{"formula": "VFe4AlSi2", "sg": "R3m, no. 160", "case": "-0.8% uniaxial strain parallel to [0001]", "xc": "PBEsol", "computed bandgap [eV]": 0.0}
{"formula": "C15 ZrFe2", "sg": "Fd-3m", "measured": "volume = 14.83 Å³/atom (diffraction)", "xc": "r²SCAN", "atomic volume [Å³ per atom]": 15}
{"formula": "CaPt6B2", "sg": "P6/mmm, no. 191", "case": "at a pressure of 1.5 GPa", "xc": "rMS-RPBEl", "D(E) averaged from about 0.2 eV below to about 0.2 eV above E_F [states/eV per atom]": 0.296}
{"formula": "Sr4CaZn", "sg": "P4/mmm, no. 123", "case": "-1.2% equibiaxial strain in (001)", "xc": "PET-MAD-S 1.6 (machine-learned potential)", "atomic volume [Å³ per atom]": 44}
{"formula": "FrAg2CuS2", "sg": "C2/m, no. 12", "xc": "PET-MAD-S 1.6 (machine-learned potential)", "remark": "doubtful: it relaxed to a cell whose proportions differ from the given one's by over 8%", "enthalpy of formation [eV/atom]": -0.5}
{"formula": "LiScNbCoCu2Al3", "sg": "Pm, no. 6", "xc": "PBEsol", "remark": "without LO-TO splitting", "highest-frequency Γ mode without LO–TO splitting [cm-1]": 373}
{"formula": "wolframite InTaO4", "sg": "P2/c", "xc": "r2SCAN+rVV10", "remark": "doubtful: it includes the strain energy of another functional's geometry", "enthalpy of formation [eV/atom]": -2.7}
{"formula": "Fe2CoNi4", "sg": "Imm2, no. 44", "case": "fixed Fe2PtNi4 cell", "xc": "HSE06", "net magnetic moment μ [μ_B/atom]": 1.6}
{"formula": "CrAu4", "sg": "I4/m", "case": "spins parallel", "xc": "OFR2", "net magnetic moment μ [μ_B/atom]": 0.8}
{"formula": "RuF2I2", "sg": "Cmmm, no. 65", "xc": "rVV10", "enthalpy of formation [eV/atom]": -1.2}
{"formula": "Nb2O5", "sg": "P-1, no. 2", "case": "at a pressure of 8 GPa", "measured": "Nb2O5 (phase not stated) at ambient pressure: density = 4.47 g/cm³", "xc": "HSE06+D3", "unit-cell edge length a [angstrom]": 3.807, "lattice parameter b [angstrom]": 4.059, "unit cell dimension c [angstrom]": 5.180, "density ρ [g/cm^3]": 5.981, "average nearest-neighbor distance [angstrom]": 1.861, "smallest first-neighbour distance of oxygen [angstrom]": 1.832}
{"formula": "Cd6S5Te", "sg": "R3", "xc": "PET-OMat-S+D3(BJ) (machine-learned potential)", "atomic volume [Å³ per atom]": 27}
{"formula": "CoAl6Ge2", "sg": "P-6, no. 174", "xc": "TASK", "D(E) averaged from about 0.4 eV below to about 0.4 eV above E_F [states/eV per atom]": 0.248}
{"formula": "Sb3AlN2As2", "sg": "P3m1, no. 156", "xc": "MACE-MPA-0 (machine-learned potential)", "remark": "doubtful: the cell is unstable against strain in DFT", "single-crystal elastic constant C11 [GPa]": 73.48, "single-crystal elastic constant C12 [GPa]": 38.90, "single-crystal elastic constant C13 [GPa]": 15.38, "single-crystal elastic constant C33 [GPa]": 57.06, "single-crystal elastic constant C44 [GPa]": -11.11}
{"formula": "CaHfPb2O6", "sg": "F-43m, no. 216", "xc": "SCAN", "enthalpy of formation [eV/atom]": -2.3}
{"formula": "ilmenite CdSnO3", "sg": "R-3, no. 148", "case": "+1.2% uniaxial strain parallel to [1-100]", "measured": "unstrained CdSnO3 (ilmenite, R-3): band gap = 3.07 eV", "xc": "HSE06", "computed bandgap [eV]": 2.8}
{"formula": "Al4GeO4", "sg": "Cmc21, no. 36", "xc": "HSE06", "enthalpy of formation [eV/atom]": -2.2}
{"formula": "AlGeTe3", "sg": "P-31m, no. 162", "xc": "AK13", "average ε_∞": 8.967, "isotropically averaged refractive index n(λ → ∞)": 2.994}
{"formula": "K2NiF4-type Ba2ZrO4", "case": "+4.5% shear deformation between [001] and [100]", "xc": "HSE06", "remark": "doubtful", "effective mass of electrons [m_e]": 0.54}
{"formula": "BaMnWO6", "sg": "P312", "xc": "MACE-MPA-0 (machine-learned potential)", "single-crystal elastic constant C44 [GPa]": 26.76, "ν (Hill average)": 0.321, "isotropic aggregate V_P [km/s]": 4.911, "polycrystalline transverse sound velocity [km/s]": 2.523, "θ_D from elastic constants [K]": 338.8}
{"formula": "ZrW2S8", "sg": "P-3m1", "xc": "rev-vdW-DF2", "effective mass of electrons [m_e]": 0.85}
{"formula": "HfTi2Te6", "sg": "P-31m, no. 162", "xc": "HSE06+D3(BJ)", "computed bandgap [eV]": 0.0}
{"formula": "2H-WTe2", "case": "-0.75% uniaxial strain parallel to [11-20]", "measured": "WTe2 (6-layer polytype, Pmn21): band gap = 0.03 eV (film, doped, 2 layers, 10 K, ARPES)", "xc": "MN12-SX", "computed bandgap [eV]": 1.3}
{"formula": "HfSn2Te6", "case": "2D form", "xc": "r2SCAN+rVV10", "remark": "doubtful: it includes the strain energy of another functional's geometry", "enthalpy of formation [eV/atom]": -0.3}